First-principles data

[DFT-r2SCAN] Al₂GaC [P3̄m1]: atomic volume = 15 Å³/atom
[DFT-r2SCAN] Cr₂U₂C₃ [C2/m]: atomic volume = 12 Å³/atom
[r2SCAN+rVV10] NiPtS2Br2 [P-3m1]: atomic volume = 21 Å³/atom
[DFT-HSE06] Mg₅Ca₃LiP₅S [P3m1]: atomic volume = 21 Å³/atom
[r2SCAN+U] CaCu3Ti4O12 [Im-3]: atomic volume = 10 Å³/atom [experimental value: volume 10.09 Å³/atom (diffraction)]
[DFT-r2SCAN] Nb₂B₂C [P3̄m1]: atomic volume = 10 Å³/atom
[DFT-r2SCAN] SiBC₂ [F4̄3m]: atomic volume = 15 Å³/atom
[DFT-r2SCAN] AlZnAsSe [Pmm2]: atomic volume = 23 Å³/atom
[DFT-r2SCAN] bismuthyl fluoride (BiOF) [Pbcm]: atomic volume = 15 Å³/atom [experimental value: BiOF (P4/nmm): volume 14.66 Å³/atom (diffraction)]
[DFT-r2SCAN] Al₂GaTlS₅ [Pna2₁]: atomic volume = 24 Å³/atom
[r2SCAN+rVV10] Hf2BTe [P63/mmc]: atomic volume = 19 Å³/atom
[DFT-r2SCAN] Nd7Cu8O16 [I4/mmm]: atomic volume = 13 Å³/atom
[DFT-r2SCAN] Ni₂BaP₈ [Imm2]: atomic volume = 20 Å³/atom
[r2SCAN+U] W₃Mg₂O₈ [R3m]: atomic volume = 11 Å³/atom
[r2SCAN+rVV10] GaBe₂CuSe₄ [I4̄]: atomic volume = 19 Å³/atom
[DFT-r2SCAN] alpha-gallium oxide hydroxide [Pnma]: atomic volume = 8 Å³/atom [experimental value: volume 8.19 Å³/atom (diffraction)]
[r2SCAN+rVV10] PrRhO3 [Pnma]: atomic volume = 12 Å³/atom [experimental value: volume 12.13 Å³/atom (294 K, diffraction)]
[r2SCANh] ScAu₂LuS₄ [Pmc2₁]: atomic volume = 22 Å³/atom
[r2SCAN+rVV10] Li5MgPd3GeSb2 [Imm2]: atomic volume = 15 Å³/atom
[DFT-PBEsol] ordered Ge₀.₇₅Si₀.₂₅O₂ [Cmmm]: atomic volume = 9 Å³/atom
[HSEsol] In₂Sr₂Ba₃Se₆ [R3̄m]: atomic volume = 32 Å³/atom
[r2SCAN+rVV10] ordered GeTe₀.₂₅Se₀.₇₅ [R3m]: atomic volume = 24 Å³/atom
[DFT-r2SCAN] ZnMg₂N₂ [P6₃/mmc]: atomic volume = 12 Å³/atom
[vdW-DF-cx] Mg₈GeSb [Pmmm]: atomic volume = 24 Å³/atom